Computed values

| crystal | space group | case | method | remark | result | experiment |
|---|---|---|---|---|---|---|
| Zn2Hg3Te5 | I-4m2 | - | r²SCAN | doubtful: the gap is so narrow that the bands may be inverted | average electron effective mass 0.03 m₀ | - |
| α-lithium oxide | - | - | PBEsol0 | - | theoretical energy gap 7.3 eV | band gap = 8.0 eV |
| TiTaN | P4/mmm, no. 123 | - | SCAN+rVV10 | - | volume per atom 12 Å^3/atom | - |
| ScAg5Si | P4/mmm, no. 123 | - | PET-MAD-S 1.6 (machine-learned potential) | doubtful: it relaxed to a cell whose proportions differ from the given one's by over 8% | lowest zone-center optical phonon frequency (negative if imaginary) 70.81 cm^-1 | - |
| silicon carbide (SiC) | Imm2, no. 44 | - | WC | - | volume per atom 11 Å^3/atom | SiC (R3m): volume = 10.33 Å³/atom (diffraction) |
| lithium niobite (LiNbO2) | - | -2% uniaxial strain along [11-20] | r²SCAN | - | ε(0) 14 | - |
| Hf3GeO8 | I-42m, no. 121 | - | PBEsol | - | highest phonon frequency at q = 0 for the cell used in the calculation 742.0 cm^-1 | - |
| IrPO4 | I4_1md, no. 109 | - | HSE06 | doubtful: it includes the strain energy of another functional's geometry | E_f -1.3 eV/atom | - |
| InGaAl2Sb4 | I-4, no. 82 | - | PBEsol | - | volume per atom 30 Å^3/atom | - |
| Al5N2P2As | R3m, no. 160 | - | PBEsol | - | E_f -0.6 eV/atom | - |
| PdAu3 | I4/mmm, no. 139 | - | SCAN | - | theoretical energy gap 0.0 eV | - |
| Na2Ag2ThS4 | C2/m, no. 12 | - | PET-OMat-S (machine-learned potential) | - | E_f -1.1 eV/atom | - |
| B19 MoIr | Pmma, no. 51 | - | r²SCAN | - | lattice parameter along the a axis 4.428 angstrom; b-axis length 2.758 angstrom; unit-cell edge length c 4.824 angstrom; ρ 16.25 g/cm³; ⟨d_NN⟩ 2.713 angstrom; smallest first-neighbour distance of iridium 2.713 angstrom | a = 4.429, b = 2.752, c = 4.804 Å (polycrystal, X-ray powder diffraction, on the paper's own axes) |
| RuPdNi2 | P4/mmm, no. 123 | - | HSE06 | doubtful: a missing or small moment may come from starting with too little spin, or none | density of states within about 0.2 eV of the Fermi energy 0.907 states/eV per atom; average v_F 4.289 10⁵ m/s; modulus of rigidity (Hill average) 92.05 GPa; Young's modulus (Voigt–Reuss–Hill average) 244.1 GPa; second-order elastic constant C11 328.4 GPa; second-order elastic constant C12 173.2 GPa | - |
| K2Na2MgZn3P4 | Fmm2, no. 42 | - | HSE06 | - | transverse elastic wave velocity in the polycrystal 2.640 km/s; Debye temperature (elastic) 310.8 K | - |
| HfTa2V3N6 | P-6m2, no. 187 | - | r2SCAN+SOC | - | E_f -1.3 eV/atom | - |
| Rb2K2Sr3CaBi4 | Fmm2, no. 42 | on the lattice of Rb2K2Sr3CaSb4 | optB88-vdW | - | theoretical lowest direct band-gap energy E_dir 0.875 eV | - |
| C49 hafnium disilicide | - | at 8 GPa | r²SCAN | - | density of states within about 0.2 eV of the Fermi energy 0.187 states/eV per atom | - |
| Cd3PFI2 | Pm, no. 6 | - | r²SCAN | doubtful: this method may have relaxed the cell to another structure than the given one | volume per atom 31 Å^3/atom | - |
| AlB4N5 | Imm2, no. 44 | - | GFN1-xTB (tight binding) | - | modulus of rigidity (Hill average) 222.0 GPa; Young's modulus (Voigt–Reuss–Hill average) 533.6 GPa; Poisson's ratio (Voigt–Reuss–Hill average) 0.202; H_V (empirical estimate) 33.52 GPa; polycrystalline longitudinal sound velocity 13.26 km/s | - |
| ZrCo5 | F-43m, no. 216 | - | PBEsol+DMFT | - | maximum dynamically screened moment of a d shell in the paramagnetic state 1.530 μ_B; largest instantaneous d-shell moment m_inst 1.829 μ_B | - |
| zinc-blende manganese mononitride | - | - | PBEsol | without LO-TO splitting | top zone-centre optical mode 515 cm^-1 | - |
| TiNbGaAl | Pmmm, no. 47 | - | HISS | - | volume per atom 16 Å^3/atom | - |
| Ti2Ge2O7 | C2/m, no. 12 | - | LDA | - | theoretical energy gap 0.0 eV | - |